DFT results

According to HISS, Mg3Sr (Fm-3m) has a calculated bandgap energy of 0.00 eV.
At the M06-SX level, KSbTe2 (R-3m, No. 166) shows a calculated bandgap energy of 1.37 eV.
At the HISS level, Rh2LaSi2N (I4/mmm, No. 139) ((100) biaxial strain, ε = +4.5%) shows a calculated bandgap energy of 0.00 eV.
According to CAM-B3LYP, Sn2CdBeP4 (I-4, No. 82) has a calculated bandgap energy of 4.03 eV.
At the HSE level, RuLaC2 (Amm2, No. 38) (at the lattice parameters of LaCoC2) shows a calculated bandgap energy of 0.00 eV.
According to MN15, GeSe2 (I-42d) (+1.5% biaxial strain in the (110) plane) has a calculated bandgap energy of 4.11 eV. In experiments on unstrained GeSe2 (amorphous), the optical gap is 2.25 eV.
According to HSE, Sc2O2Te (P-3m1) (remark: doubtful) has a calculated bandgap energy of 0.43 eV.
According to GGA-PBEsol, In2ScCu3O6 (C2/m, No. 12) (remark: doubtful: it relaxed to a cell whose proportions differ from the given one's by over 8%) has a calculated bandgap energy of 1.09 eV.
At the r²SCAN level, LaAl2B2 (P-3m1) (on the lattice of LaAl2C2) shows a calculated bandgap energy of 0.00 eV.
According to DD-RSH-CAM, ordered Cd0.5Zn0.5Se (R3m, No. 160) ((0001) biaxial strain, ε = +2%) has a calculated bandgap energy of 1.95 eV. In experiments on unstrained Cd0.5Zn0.5Se (alloy, F-43m), the band gap is 2.1 eV (experimental value quoted from Adachi's 2009 compilation).
At the HISS level, Ir2SbAsTe2 (Pm, No. 6) (remark: doubtful) shows a calculated bandgap energy of 0.75 eV.
At the HISS level, Cu2ZnZrS2Te2 (Fmm2) (at 4 GPa) shows a calculated bandgap energy of 1.97 eV.
According to DD-RSH-CAM, YTeH (P-6m2, No. 187) has a calculated bandgap energy of 2.21 eV.
According to MS-B86bl, PdTa (P4/nmm, No. 129) ([100] axis strained uniaxially by +0.8%) has a calculated bandgap energy of 0.00 eV.
At the LAK level, Ca5B3O9F (Cm, No. 8) shows a calculated bandgap energy of 4.81 eV.
At the r²SCAN level, Cr2MnMo3V6 (Cmmm, No. 65) ([010] axis strained uniaxially by -1.2%) shows a calculated bandgap energy of 0.00 eV.
At the GGA-PBEsol level, In3AlSb3As (Cm) (-1% uniaxial strain along [100]) shows a calculated bandgap energy of 0.00 eV.
According to HSE, disodium hexafluorotitanate (P-31m, No. 162) has a calculated bandgap energy of 7.17 eV.
According to SCAN0, CsNaLiTaS4 (I-4) has a calculated bandgap energy of 4.53 eV.
At the DFT-LDA level, PdPtAgAl (I4/mmm) (on the lattice of PdPtAgGa) shows a calculated bandgap energy of 0.00 eV.
According to SCAN0, AuNaCs2O (P4/mmm, No. 123) has a calculated bandgap energy of 2.59 eV.
At the GGA-PBEsol level, BAlAs2 (Pmm2, No. 25) ((001) biaxial strain, ε = +1.5%) shows a calculated bandgap energy of 0.00 eV.
According to HSE, TiGe (Cmcm, No. 63) (at the lattice parameters of ZrGe) has a calculated bandgap energy of 0.00 eV.
According to SCAN, cubic aluminium arsenide has a calculated bandgap energy of 1.74 eV. In the lab, it shows a band gap of 2.15 eV (zincblende, 300 K, indirect).
At the HSE level, ordered Sn0.75Ge0.25O2 (Pmmm, No. 47) shows a calculated bandgap energy of 2.78 eV.
At the HSE level, 3R-molybdenum(IV) telluride (R3m, No. 160) (P = 1.5 GPa) shows a calculated bandgap energy of 1.11 eV. Experiment gives MoTe2 (2H, P63/mmc) at ambient pressure a band gap of 1.0 eV (bulk, indirect).
According to HSE, SnAgZr (F-43m, No. 216) has a calculated bandgap energy of 0.00 eV.
At the r²SCAN level, B2PSb (R3m, No. 160) ([0001] axis strained uniaxially by +1%) shows a calculated bandgap energy of 0.40 eV.
At the OFR2 level, TaTi2C (P63/mmc) shows a calculated bandgap energy of 0.00 eV.
At the HISS level, Mo3Nb5 (P4/mmm, No. 123) ((100) biaxial strain, ε = +2%) shows a calculated bandgap energy of 0.00 eV.
According to HSE, GaLiHf2 (Fm-3m, No. 225) (at the lattice parameters of Hf2CuGa) has a calculated bandgap energy of 0.00 eV.
According to HSE, In2S2Se (Imm2, No. 44) has a calculated bandgap energy of 1.21 eV.